TiNiGe2Si2 in No. 5
functional: PET-OMat-S (machine-learned potential)
average volume per atom: 15 Å^3/atom

LaTiSc2O6 in No. 164
functional: PBEsol
magnetic moment: 0.1 Bohr magnetons per atom

Ge2Bi2SeTe4 in No. 8, +3% biaxial strain in the (001) plane
functional: PBEsol
remark: doubtful: the gap is so narrow that the bands may be crossed or inverted
calculated E_gap: 0.0 eV

Y3InN4 in No. 221
functional: r²SCAN0
calculated direct band gap: 1.496 eV

La2ScInO6 in P21/c, -2.4% biaxial strain in the (001) plane
functional: HSEsol
calculated E_gap: 6.0 eV

Cd5S4Te in No. 166
functional: PET-MAD-S 1.6 (machine-learned potential)
ΔHf: -0.7 eV/atom

KAg2PS4 in No. 121, at 6 GPa
functional: PBEsol+D3
average volume per atom: 19 Å^3/atom
measured: KAg2PS4 (I-42m) at ambient pressure: volume 22.56 Å³/atom (diffraction)

LaFePtGe2 in No. 119
functional: PBE
lattice parameter a: 4.322 Å
cell length c: 10.24 Å
D_calc: 9.286 g/cm^3
average nearest-neighbor distance ⟨dNN⟩: 2.660 Å
shortest Ge–X distance (X in the first shell): 2.493 Å
distance from Ge to its farthest first-shell neighbor: 2.637 Å

ZrTiSi4 in No. 12, +1% biaxial strain in the (010) plane
functional: r2SCAN
distance from Si to its farthest first-shell neighbor: 2.907 Å
lattice strain perpendicular to the (010) planes: -0.623 %

AgAsNF in No. 160, on the lattice of NaAsNF
functional: PBE+D3(BJ)
static εr: 27

In2PAs in No. 156, -1% uniaxial strain along [0001]
functional: PBEsol
lattice parameter a: 4.231 Å
cell length c: 6.868 Å
D_calc: 5.233 g/cm^3
average nearest-neighbor distance ⟨dNN⟩: 2.565 Å
shortest In–X distance (X in the first shell): 2.544 Å
distance from In to its farthest first-shell neighbor: 2.626 Å

Ga2AlSb3 in P63mc
functional: RPBE
remark: doubtful: it includes the strain energy of another functional's geometry
total energy with respect to the P3m1 configuration with 17% unlike-atom pairs: 0.448 meV atom⁻¹